Computed values

Au-Cu-Sn compound AuCu3Sn4 in #51, +2% isotropic strain within the (001) plane by PET-MAD-S 1.6 (machine-learned potential) -> mean atomic volume 20.2 Å³/atom
B2AlAs3 in #44 by r2SCAN -> mean atomic volume 16.5 Å³/atom
rutile TiO2 by revPBE -> mean atomic volume 10.8 Å³/atom; vs experiment: volume 10.40 Å³/atom (diffraction)
PbSiP2 in P3m1 by PBE+D3(BJ) -> mean atomic volume 25.4 Å³/atom
In4NPAs2 in #8, +1.6% isotropic strain within the (001) plane by LDA -> mean atomic volume 23.9 Å³/atom
Zn2SiO4-II, +3.6% uniaxial deformation along [001] by rigid-ion Morse (force field) -> mean atomic volume 11.3 Å³/atom; vs experiment: unstrained Zn2SiO4 (R-3): volume 12.46 Å³/atom (diffraction)
RuCo8Zn7Sb8 in Fm-3m by PBE -> mean atomic volume 16.4 Å³/atom
Al5N2PAs2 in #160 by PET-OMAD-S (machine-learned potential) -> mean atomic volume 16.9 Å³/atom
Si2CGe in #115, -1% uniaxial deformation along [100] by GFN1-xTB (tight binding) -> mean atomic volume 16.2 Å³/atom
ordered GaP0.375As0.625 in #3, -1.5% uniaxial deformation along [100] by r2SCAN -> mean atomic volume 21.6 Å³/atom
hexagonal GeSb4Te7 in #164, +2% isotropic strain within the (0001) plane by rev-vdW-DF2 -> mean atomic volume 32.2 Å³/atom
ordered Hg0.5Zn0.5Te in #156, -1.5% isotropic strain within the (0001) plane by PET-OMAD-S (machine-learned potential) -> mean atomic volume 30.6 Å³/atom
SnGe in P3m1, -1% biaxial strain in the (0001) plane by PBEsol -> mean atomic volume 28.2 Å³/atom
Ru-Cu-Al compound RuCuAl2 in #123 by PBEsol -> mean atomic volume 13.1 Å³/atom
NiAs-type MnSb, -1% isotropic strain within the (0001) plane by PBE -> mean atomic volume 20.0 Å³/atom; vs experiment: unstrained MnSb (P63/mmc): volume 21.57 Å³/atom (diffraction)
cadmium zinc oxide CdZn5O6 in #156, -1% isotropic strain within the (0001) plane by MACE-MPA-0 (machine-learned potential) -> mean atomic volume 13.0 Å³/atom
ordered Sn0.375Ge0.625 in #6 by r2SCAN+D3(BJ) -> mean atomic volume 26.9 Å³/atom
hafnium tungsten oxide HfWO5 in #25 by WC -> mean atomic volume 14.1 Å³/atom
lithium titanium phosphide Li5TiP3 in #15 by PET-OMat-S (machine-learned potential) -> mean atomic volume 16.6 Å³/atom
ZrTi9Ge6 in Amm2, at 3 GPa by PBEsol -> mean atomic volume 15.7 Å³/atom
Lu2In3Al3 in Pmm2 by PET-OMAD-S (machine-learned potential) -> mean atomic volume 20.7 Å³/atom
BiNb2SbS4 in #164, -0.5% isotropic strain within the (0001) plane by PET-OMat-S (machine-learned potential) -> mean atomic volume 21.5 Å³/atom
HfW2TiSi4 in Pmm2, at 10 GPa by PBEsol -> mean atomic volume 14.3 Å³/atom
niobium tungsten oxide Nb3WO8 in #65 by PBEsol -> mean atomic volume 11.5 Å³/atom
4H-SiC in P63mc by WC -> mean atomic volume 10.5 Å³/atom; vs experiment: SiC (51-layer polytype, R3m): volume 10.34 Å³/atom (diffraction)
Ge9Si5 in R3m, +1.6% biaxial strain in the (0001) plane by PBEsol -> mean atomic volume 22.2 Å³/atom
Sn8S3Se3Te2 in Pm, -1.5% uniaxial strain along [100] by optB88-vdW -> mean atomic volume 30.3 Å³/atom
palladium germanide Pd2Ge in #194 by MACE-MPA-0 (machine-learned potential) -> mean atomic volume 15.4 Å³/atom
PdRuNi2Ge2Si2 in Pm by PBE -> mean atomic volume 14.0 Å³/atom
ordered Ge0.25Si0.75 in #156 by GFN1-xTB (tight binding) -> mean atomic volume 22.6 Å³/atom
Rh-Cd compound RhCd2 in #123 by PBEsol -> mean atomic volume 20.4 Å³/atom
Cu-Au-Sn compound Cu5AuSn2 in #38 by PBE -> mean atomic volume 15.5 Å³/atom